Ba4Mo2S5O3 [C2/m] | HSE06 (remark: doubtful: a missing or small moment may come from starting with too little spin, or none) | computed band-gap energy: 0.00 eV
cubic Li4Mg4Bi3As [P-43m, no. 215] | GW (G0W0@r2SCAN) | computed band-gap energy: 1.40 eV
hexagonal PtTe2 [P63mc, no. 186], freestanding sheet, 2 layers | HSE06+D3(BJ) (remark: doubtful) | computed band-gap energy: 0.21 eV; vs experiment: PtTe2 (1T monolayer, P-3m1): band gap = 0.51 eV (monolayer, film, scanning tunneling spectroscopy)
Rb3HCl2, film, in (11-20) orientation,, about 9 Å thick ({110} on the underlying cubic axes), with K for the outermost Rb | r2SCAN | computed band-gap energy: 3.39 eV
triclinic CuInSnTe3Se [P1, no. 1] | HSE06 | computed band-gap energy: 1.13 eV
orthorhombic Pd6MnCoPt2Ni14 [Fmm2, no. 42] | r2SCAN | computed band-gap energy: 0.00 eV
Sr2Mn4SiGe3 [Amm2] | PBEsol (remark: doubtful: it relaxed to a cell whose proportions differ from the given one's by over 8%) | computed band-gap energy: 0.00 eV
CuBiO3, film, in (100) orientation,, about 10 Å thick (on the ordered crystal's own axes) | HSE06 | computed band-gap energy: 0.00 eV
hexagonal TiIrGe [P-6m2, no. 187] | r2SCAN | computed band-gap energy: 0.00 eV; vs experiment: TiIrGe (Pnma): band gap = 0 eV (a metal, no gap)
HfCu2Al [P63/mmc] | HSE03 | computed band-gap energy: 0.00 eV
tetragonal ErNi2Ge2 [I4/mmm, no. 139] | MGGAC | computed band-gap energy: 0.00 eV
triclinic Zn2HgSe3 [P1, no. 1] | HSE06+D3(BJ) | computed band-gap energy: 1.00 eV